crystal  space group  case  lab value  theory  remark  result
ordered W₀.₂₅Mo₀.₇₅O₂  P-6m2, hexagonal  under uniaxial strain of +2% in the [1-100] direction  -  DFT-LDA  -  reciprocal of the direction-averaged inverse hole effective mass 0.510 m0
ZrHf₂GeO₈  P2, monoclinic  -  -  DFT (PBE)  -  electron effective mass 1.04 m0
NiCo₃SiGe  Pm, monoclinic  -  -  r2SCAN meta-GGA  -  theoretical bandgap 0.00 eV
MgPb2TeO6  Fm-3m  +1% biaxial strain in the (001) plane, other dimensions held  unstrained MgPb2TeO6 (Fm-3m): highest zone-centre phonon 761 cm⁻¹ (powder, Raman)  CHGNet 0.3.0 (machine-learned potential)  without LO-TO splitting  highest optical phonon frequency at Γ 687 cm-1
HfSiO4  I41/amd  +3.6% uniaxial strain along [100], other dimensions held  -  optB88-vdW  -  reciprocal of the direction-averaged inverse hole effective mass 2.304 m0
ordered CuIn₀.₅Al₀.₅O₂  P312, trigonal  -  -  SevenNet-l3i5 (machine-learned potential)  -  atomic volume 12.1 Å^3/atom
AlGaBiInSb₄  Ama2, orthorhombic  -  -  DFT-LDA  -  theoretical bandgap 0.00 eV
rock-salt AgF  Fm-3m, cubic  -  -  DFT (PBE)  -  average v_F 2.005 10⁵ m/s
In₆P₅As  Cm, monoclinic  under uniaxial strain of -2% in the [001] direction  -  DFT (PBEsol)  -  a-axis lattice constant 7.213 Å; lattice parameter b 12.62 Å; c-axis lattice parameter 7.084 Å; mass density 4.988 g/cm3; average nearest-neighbor distance 2.536 Å; minimum first-shell coordination distance d_min of As 2.596 Å
SnSi4Ge5  Cm  +1.5% uniaxial strain along [010]  -  DFT (PBEsol)  -  atomic volume 22.7 Å^3/atom
A15 V3Si  Pm-3n  at 12 GPa  -  BLYP  -  lowest ω_opt(Γ) (< 0 if imaginary) 51.98 cm-1
Co₃FeNb₂  P6₃/mmc, hexagonal  -  -  WC  -  magnetic moment 0.50 μ_B/atom
ordered In₀.₅Ga₀.₅P₀.₅As₀.₅  P3m1, trigonal  -  -  r2SCANh  -  theoretical bandgap 0.75 eV
Al₂FeLaO₆  I-42m, tetragonal  -  -  r2SCAN meta-GGA  not the ground state  atomic volume 10.1 Å^3/atom
SnCaSe₂Te  -  atomically thin sheet, constrained to the PbSnSe₂Te lattice  -  rev-vdW-DF2  doubtful  work function 5.55 eV
Ga₃NAs₂  P3m1, trigonal  -  -  PET-OMat-S (machine-learned potential)  -  atomic volume 19.6 Å^3/atom
Ni₂CoIrSi₄  Pm, monoclinic  -  -  PET-OMat-S (machine-learned potential)  -  ΔH_f -0.54 eV atom⁻¹
GeSiCSn  Pmn2₁, orthorhombic  under uniaxial strain of -3% in the [100] direction  -  DFT (PBEsol)  doubtful  elastic strain energy 10.82 meV per atom
MnZnSe2  R3m  -  -  DFT (PBE)  not the ground state  largest on-site spin moment 4.221 μB
Mo₃TiN₄  C2/m, monoclinic  -  -  DFT (PBEsol)  -  ΔH_f -0.94 eV atom⁻¹
TiSnBa₂O₆  Pmm2, orthorhombic  -  -  HSE06 hybrid DFT  -  theoretical smallest valence-to-conduction band gap at the same k-point 3.676 eV
IrAs  P6₃/mmc, hexagonal  constrained to the CoAs lattice  -  DFT-LDA  -  electronic DOS in a window of about ±0.2 eV centered on the Fermi energy 0.406 states/eV per atom; average v_F 8.316 10⁵ m/s
ordered Hf₀.₅Ti₀.₅O₂  Cmmm, orthorhombic  -  -  DFT (PBEsol)  -  atomic volume 11.3 Å^3/atom
B20 CoSi  -  uniaxial [001] strain of +2%, laterally clamped  -  DFT (PBE)  -  lowest ω_opt(Γ) (< 0 if imaginary) 173.9 cm-1